Calculated properties

DFT-r2SCAN run on Mg2TaN3 [C2/c] finished: cell volume per atom = 12.2 Å³/atom
DFT-r2SCAN run on perovskite LuGaO3 [Pnma] finished: cell volume per atom = 10.7 Å³/atom
r2SCAN+rVV10 run on cotunnite (PbCl2) finished: cell volume per atom = 25.8 Å³/atom [lab value: volume 25.91 Å³/atom (diffraction)]
r2SCAN+rVV10 run on HfHCl3 [Ima2] finished: cell volume per atom = 32.1 Å³/atom
r2SCAN+rVV10 run on Ta2Se [P4/nmm] finished: cell volume per atom = 18.9 Å³/atom [lab value: volume 18.67 Å³/atom (diffraction)]
DFT-r2SCAN run on CsLi2(OH)3 [P21/m] finished: cell volume per atom = 11.3 Å³/atom
r2SCAN+rVV10 run on Cs3Mg2Cl7 [I4/mmm] finished: cell volume per atom = 28.5 Å³/atom [lab value: volume 27.95 Å³/atom (diffraction)]
r2SCAN+rVV10 run on In4Se5S [C2/m] finished: cell volume per atom = 25.1 Å³/atom
r2SCAN+rVV10 run on Cu2BeSiTe4 [I-42m] finished: cell volume per atom = 24.8 Å³/atom
DFT-r2SCAN run on Mg5ZnO6 [C2/m] finished: cell volume per atom = 9.4 Å³/atom
DFT-r2SCAN run on BaSbO(BO3) [Pnma] finished: cell volume per atom = 15.4 Å³/atom
DFT-r2SCAN run on Al2IrO6 [P4_2/mnm] finished: cell volume per atom = 9.5 Å³/atom
r2SCAN+rVV10 run on CsAg5Te3 [P42/mnm] finished: cell volume per atom = 27.0 Å³/atom [lab value: volume 27.51 Å³/atom (diffraction)]
DFT-r2SCAN run on alpha-SrCN2 [Pnma] finished: cell volume per atom = 16.7 Å³/atom [lab value: SrCN2 (R-3m): volume 17.12 Å³/atom (293 K, diffraction)]
r2SCAN+U+rVV10 run on CoRe2O8 [P-3m1] finished: cell volume per atom = 15.4 Å³/atom
DFT-r2SCAN run on KLi6IrO6 [R-3m] finished: cell volume per atom = 9.8 Å³/atom
DFT-r2SCAN run on CaCoOS [P6_3mc] finished: cell volume per atom = 16.6 Å³/atom
r2SCAN+U run on CuNiRhF6 [P42nm] finished: cell volume per atom = 11.8 Å³/atom
r2SCAN+U run on Sr5BiNi2O10 [I4/mmm] finished: cell volume per atom = 13.8 Å³/atom
DFT-r2SCAN run on Nb2O2(Se2O5)(SeO3)2 [Pc] finished: cell volume per atom = 14.6 Å³/atom
DFT-r2SCAN run on CuZnSnO4 [Imma] finished: cell volume per atom = 11.6 Å³/atom
r2SCAN+rVV10 run on Sn3F8 [P21/c] finished: cell volume per atom = 15.0 Å³/atom
r2SCAN+U run on BaNd2NiO5 [Immm] finished: cell volume per atom = 14.9 Å³/atom [lab value: volume 14.70 Å³/atom (diffraction)]
r2SCAN+rVV10 run on RbCeS2 [R-3m] finished: cell volume per atom = 29.6 Å³/atom [lab value: volume 29.77 Å³/atom (293 K, diffraction)]
DFT-r2SCAN run on Ag2CuPtO4 [P2/m] finished: cell volume per atom = 13.1 Å³/atom
DFT-r2SCAN run on AuCr2Se4 [Fd-3m] finished: cell volume per atom = 21.4 Å³/atom
r2SCAN+U+rVV10 run on Cs3Ti2Br9 [Cmc2_1] finished: cell volume per atom = 33.3 Å³/atom
DFT-r2SCAN run on Ba3Sc2O7 [I4/mmm] finished: cell volume per atom = 15.8 Å³/atom
r2SCAN+U run on MnSiO3 [Pbcn] finished: cell volume per atom = 11.7 Å³/atom [lab value: MnSiO3 (P-1): volume 11.60 Å³/atom (diffraction)]
DFT-r2SCAN run on AgZnCr4S8 [F-43m] finished: cell volume per atom = 18.3 Å³/atom
DFT-r2SCAN run on Li2RuF6 [P4_2/mnm] finished: cell volume per atom = 10.7 Å³/atom
r2SCAN+rVV10 run on Cu2CdGeTe2Se2 [C2] finished: cell volume per atom = 25.4 Å³/atom